| crystal | space group | system | functional | remark | result | lab value |
|---|---|---|---|---|---|---|
| AlIn₃N₄ | P4̄3m, No. 215 | iron replacing aluminum, substitution level 1/4 | PBEsol | - | substitution energy 3.7 eV | - |
| InGaAlP3 | P3m1 | (11-20) surface, 5.9 Å film | MS2 | - | calculated smallest direct gap 0.849 eV | - |
| CoNiSi₄ | P4/mmm, No. 123 | neutral vacant silicon site, 24-atom host supercell, chemical potentials taken from the elemental phases | LDA | doubtful: it includes the strain energy of another functional's geometry | formation energy 2.5 eV | - |
| Bi₂Sb₂S₃Te₃ | C2/m, No. 12 | 2D sheet, 1-layer slab | HSE06@PBE | - | calculated smallest direct gap 1.679 eV | - |
| Al₂CS | P3m1, No. 156 | - | PBEsol | - | lowest optical phonon at the zone centre (negative if imaginary) 143.9 cm⁻¹ | - |
| TiSiO₄ | P2₁, No. 4 | (001) face, t_film = 4.8 Å | AM05 | - | electron affinity 5.1 eV | - |
| HfZrSi₂SeS | Imm2, No. 44 | - | PBEsol | - | formation energy -1.2 eV/atom | - |
| hcp Cd | P63/mmc | (0001) surface, 15.9 Å film | PBE | - | work function 3.8 eV | Cd (P63/mmc): work function 4.04 eV (approximate, photoelectric threshold) |
| BiSbTe3 | - | Hg substituting for Sb in a sheet, 1 in 4 | PBEsol+D3 | doubtful | work function 5.0 eV | - |
| delta′-Ti₂N | - | (001) face, t_film = 8.8 Å | r²SCAN | - | work function 3.6 eV | - |
| Cd2SSe | R3m | (11-20) surface, 8.6 Å film | Stillinger-Weber (force field) | - | surface energy 0.8 J/m2 | - |
| CsCl-type MnHg | Pm3̄m, No. 221 | neutral mercury-on-manganese antisite defect, periodic cell with 32 atoms | r²SCAN | - | density of states within about 0.4 eV of the Fermi level 0.467 states/eV per atom; spin polarisation near the Fermi level 3.47 %; net spin moment of the cell 4.312 μB; largest spin moment on one atom 4.219 μB | - |
| HfSnSe2S2 | - | sheet | SCAN | - | electron affinity 6.2 eV | - |
| Hf₄SeS₇ | - | 2D sheet | PBEsol | - | mean distance to the nearest neighbour 2.539 Å; height between the outermost atoms 3.082 Å; lattice constant a 7.221 Å; mean distance from Se to its 3 nearest neighbours 2.662 Å; mean distance from S to its 3 nearest neighbours 2.532 Å | - |
| Zn₂SSe | P4̄m2, No. 115 | neutral zinc-on-sulfur antisite defect, 32-atom host supercell, chemical potentials taken from the elemental phases | revTPSS | doubtful: it includes the strain energy of another functional's geometry | formation energy 4.8 eV | - |
| InBi | - | (100) film, about 12 Å thick, with P for the outermost Bi | PBEsol | doubtful | density of states within about 0.2 eV of the Fermi level 0.237 states/eV per atom | - |
| WMoSe₄ | - | 2D sheet | r²SCAN | - | electron affinity 3.7 eV | - |
| CsCl-type HfCo | - | (110) face, t_film = 11.0 Å | rev-vdW-DF2 | not the ground state; doubtful: it includes the strain energy of another functional's geometry | surface energy 1.9 J/m2 | - |
| AuCu3Sn4 | C2/m | - | RPBE | - | density of states within about 0.2 eV of the Fermi level 0.311 states/eV per atom | - |
| Ga₆P₃Sb₂As | Pm, No. 6 | - | PBEsol | - | formation energy -0.2 eV/atom | - |
| Hg₃ZnSe₂Te₂ | Cm, No. 8 | - | Stillinger-Weber (force field) | - | volume 29 Å³/atom | - |
| SiGe5 | I-4m2 | neutral Ge-on-Si antisite, 30-atom cell | PBEsol | - | mean outward shift of the defect site's first shell of neighbours 0.041 Å; largest shift of a host atom 0.041 Å | - |
| Cu₂S | Cmcm, No. 63 | arsenic replacing sulfur, substitution level 1/8 | PBE | - | calculated gap between filled and empty levels 0.000 eV | - |
| rock-salt SnSe | - | - | PBE | - | volume 28 Å³/atom | volume 27.27 Å³/atom (diffraction) |
| rutile HfO₂ | P4₂/mnm, No. 136 | (100) face, t_film = 9.6 Å | HSE06@PBE | - | ionization potential 9.0 eV | - |
| AlWCN | P3m1, No. 156 | - | PBE | - | bulk modulus 211 GPa | - |
| Ni2In3 | P-3m1 | (0001) surface, 10.5 Å film | PBEsol | - | surface energy 1.2 J/m2 | - |
| B1 AgCl | - | (110) face, t_film = 3.8 Å | PW91 | - | ionization potential 6.1 eV | AgCl (Fm-3m): ionisation energy 6 eV (photoemission threshold) |
| Li3PSe4 | I-42m | (100) surface, 11.9 Å film | HSE06 | - | calculated smallest direct gap 2.353 eV | - |
| W₄Sn₃MoS₁₆ | P6̄m2, No. 187 | - | PBE | doubtful: it includes the strain energy of another functional's geometry | energy of mixing from WMoS4 and WSnS4 in the P-6m2 structure 61.56 meV/atom | - |
| GaAlB₄N₆ | Cm, No. 8 | tin replacing aluminum, substitution level 1/6 | r²SCAN | - | lattice constant a 10.33 Å; lattice constant b 2.744 Å; lattice constant c 6.751 Å; mean distance from the doped site to its 4 nearest neighbours 2.008 Å; change in volume per atom 1.867 % | - |
| wurtzite SiGe | P63mc | neutral Ge vacancy, 48-atom cell, Ge-rich | PBE | - | formation energy 3.3 eV | - |